Simulation summary

According to hybrid DFT (HSE06), tetragonal SnPbF₄ has a cell volume per atom of 17.3 A^3/atom.
According to r2SCAN+rVV10, Zn₂(Se₂)₂·11H₂O [P2₁] has a cell volume per atom of 11.7 A^3/atom.
At the DFT-PBEsol level, Co₂TlTe₂ [I4/mmm] shows a cell volume per atom of 21.7 A^3/atom.
According to DFT (r2SCAN), AlCuNa₂P₂ [Ibam] has a cell volume per atom of 17.9 A^3/atom.
At the DFT (r2SCAN) level, Ni₄Ta₅P₄ [I4/m] shows a cell volume per atom of 13.2 A^3/atom.
At the r2SCAN+rVV10 level, Cs2HgCoCl6 [I4/mmm] shows a cell volume per atom of 27.1 A^3/atom.
According to HSEsol, AlCdGeN₃ [Cc] has a cell volume per atom of 11.8 A^3/atom.
At the DFT-PBE level, Sm2CrN3 [Immm] (no spin) shows a cell volume per atom of 13.6 A^3/atom.
According to DFT (r2SCAN), anhydrite-type NaClO₄ has a cell volume per atom of 13.2 A^3/atom. Experiment gives it a volume of 13.58 Å³/atom (diffraction).
At the DFT (r2SCAN) level, MoNb₂K₂O₉ [P1] shows a cell volume per atom of 13.1 A^3/atom.
At the r2SCAN+U level, CrPdCl₆ [P2/c] shows a cell volume per atom of 24.2 A^3/atom.
According to DFT (r2SCAN), BaCu2S2 [Fmmm] has a cell volume per atom of 21.8 A^3/atom. Experimentally, BaCu2S2 (Pnma) has a volume of 19.51 Å³/atom (diffraction).
At the r2SCAN+U level, Pa₂CoCeO₈ [I4/mmm] shows a cell volume per atom of 12.6 A^3/atom.
At the DFT (r2SCAN) level, InPt [P6/mmm] shows a cell volume per atom of 20.5 A^3/atom.
At the DFT (r2SCAN) level, Zr₃Sc₂Lu₂O₁₂ [P1] shows a cell volume per atom of 12.2 A^3/atom.
At the r2SCAN+rVV10 level, Rb₃As₇ [R3m] shows a cell volume per atom of 36.5 A^3/atom. In the lab, Rb3As7 (P21/c) shows a volume of 33.38 Å³/atom (diffraction).
According to DFT (r2SCAN), PtNi₂Mn [P4/mmm] has a cell volume per atom of 12.6 A^3/atom.
At the r2SCAN+U+rVV10 level, CrF₂ [P2₁/c] shows a cell volume per atom of 12.1 A^3/atom.
According to r2SCAN+rVV10, AuAcN [C2/m] has a cell volume per atom of 21.9 A^3/atom.
According to r2SCAN+D3, NaOH [R3m] has a cell volume per atom of 9.6 A^3/atom. In experiments on NaOH (P21/m), the volume is 10.98 Å³/atom (diffraction).
According to DFT-PBE, Tl2MnVCl6 [Fm-3m] has a cell volume per atom of 25.1 A^3/atom.
At the DFT (r2SCAN) level, ScCo2Si2 [P4/nmm] shows a cell volume per atom of 13.4 A^3/atom.
At the r2SCAN+rVV10 level, CrCoCs₂S₄ [C2] shows a cell volume per atom of 28.3 A^3/atom.
According to DFT (r2SCAN), Ba₂TeClF₂ [Cmmm] has a cell volume per atom of 30.1 A^3/atom.